{"compound": "TaRu", "space_group": "P4/mmm", "method": "DFT (PBEsol)", "volume [Å³ per atom]": 15.5, "expt.": "volume 15.37 Å³/atom (diffraction)"}
{"compound": "Mo4SSe6Te", "space_group": "Pm", "system": "+1.5% [010] uniaxial strain", "method": "DFT-LDA", "volume [Å³ per atom]": 20.0}
{"compound": "SrSnHfZrO6", "space_group": "R3m", "system": "(0001) biaxial strain, ε = -0.5%", "method": "CHGNet 0.3.0 (machine-learned potential)", "volume [Å³ per atom]": 14.8}
{"compound": "Ag2MgHgAs2S6", "space_group": "P1", "system": "+1.5% [100] uniaxial strain", "method": "PET-MAD-S 1.6 (machine-learned potential)", "volume [Å³ per atom]": 22.6}
{"compound": "Pr3CdC", "space_group": "Pm-3m", "method": "PBE+U", "volume [Å³ per atom]": 27.4}
{"compound": "HfSi2N4", "space_group": "Cc", "system": "-3.6% [100] uniaxial strain", "method": "DFT (PBE)", "volume [Å³ per atom]": 10.7}
{"compound": "CaSi2", "space_group": "I41/amd", "method": "DFT (PBEsol)", "volume [Å³ per atom]": 20.0, "expt.": "CaSi2 (P-3m1): volume 22.25 Å³/atom (diffraction)"}
{"compound": "Ba2PbGeF12", "space_group": "C2/m", "system": "-4.5% uniaxial strain along [010]", "method": "PET-MAD-S 1.6 (machine-learned potential)", "volume [Å³ per atom]": 14.8}
{"compound": "SnSi2C3", "space_group": "I-4m2", "method": "DFT (PBEsol)", "volume [Å³ per atom]": 12.0}
{"compound": "Cu", "space_group": "Fm-3m", "method": "GFN1-xTB (tight binding)", "volume [Å³ per atom]": 14.0, "expt.": "volume 11.81 Å³/atom (diffraction)"}
{"compound": "NaLiTaNbO6", "space_group": "R3", "method": "PET-OMAD-S (machine-learned potential)", "volume [Å³ per atom]": 11.3}
{"compound": "SnSb", "space_group": "P4/mmm", "system": "+1.5% [110] uniaxial strain", "method": "DFT (PBE)", "volume [Å³ per atom]": 29.7, "expt.": "unstrained SnSb (Fm-3m): volume 28.79 Å³/atom (diffraction)"}
{"compound": "VNbO4", "space_group": "Cmmm", "method": "SevenNet-0 (machine-learned potential)", "volume [Å³ per atom]": 11.7}
{"compound": "MnZn4", "space_group": "Im-3m", "system": "-1% [001] uniaxial strain", "method": "DFT (PBE)", "remark": "not the ground state", "volume [Å³ per atom]": 17.7}
{"compound": "Ba2TaSnO6", "space_group": "P4/mmm", "method": "MACE-MPA-0 (machine-learned potential)", "volume [Å³ per atom]": 15.0}
{"compound": "CuIn2SnO6", "space_group": "P-6m2", "system": "external pressure of 5 GPa", "method": "PET-OMat-S (machine-learned potential)", "volume [Å³ per atom]": 12.6}
{"compound": "MnP-type NiSi", "method": "PET-OMAD-S (machine-learned potential)", "volume [Å³ per atom]": 11.8, "expt.": "volume 12.10 Å³/atom (diffraction)"}
{"compound": "HfZrN2", "space_group": "P-6m2", "system": "-1.6% [1-100] uniaxial strain", "method": "DFT (PBEsol)", "volume [Å³ per atom]": 11.5}
{"compound": "Co2PtRuSi4", "space_group": "Pm", "method": "DFT-LDA", "volume [Å³ per atom]": 12.5}
{"compound": "Pb2AsTaO6", "space_group": "Pmm2", "method": "DFT (PBE)", "volume [Å³ per atom]": 15.4}
{"compound": "LuCuSn", "space_group": "P63mc", "system": "-0.8% biaxial strain in the (10-10) plane", "method": "r2SCAN meta-GGA", "volume [Å³ per atom]": 20.3}
{"compound": "Hf2N2O", "space_group": "Cmc2_1", "method": "DFT (PBE)", "volume [Å³ per atom]": 20.1}
{"compound": "AgGaSeS", "space_group": "I212121", "method": "vdW-DF-cx", "volume [Å³ per atom]": 23.3}
{"compound": "wurtzite SnC", "system": "(0001) biaxial strain, ε = -0.75%", "method": "optB88-vdW", "volume [Å³ per atom]": 16.8}
{"compound": "TlGaTi2S6", "space_group": "Pmm2", "system": "+1.6% biaxial strain in the (001) plane", "method": "DFT-LDA", "volume [Å³ per atom]": 21.9}
{"compound": "MgSn2O3", "space_group": "P2_1/m", "method": "DFT (PBEsol)", "volume [Å³ per atom]": 17.7}
{"compound": "SrPbTi2O6", "space_group": "P4/mmm", "system": "external pressure of 9 GPa", "method": "DFT (PBE)", "volume [Å³ per atom]": 11.8}
{"compound": "Ga3PAs2", "space_group": "Pmm2", "method": "DFT (PBEsol)", "volume [Å³ per atom]": 21.8}
{"compound": "Nb2V2GeSi", "space_group": "P4mm", "method": "DFT (PBEsol)", "volume [Å³ per atom]": 14.7}
{"compound": "CaGe2", "space_group": "Cmmm", "method": "DFT (PBEsol)", "volume [Å³ per atom]": 22.9}
{"compound": "zinc-blende GaN", "space_group": "F-43m", "method": "GFN1-xTB (tight binding)", "volume [Å³ per atom]": 12.9, "expt.": "GaN (P63mc): volume 11.52 Å³/atom (diffraction)"}
{"compound": "Ca2TiMnO6", "space_group": "P4/mmm", "method": "PET-OMat-S (machine-learned potential)", "remark": "not the ground state", "volume [Å³ per atom]": 11.4}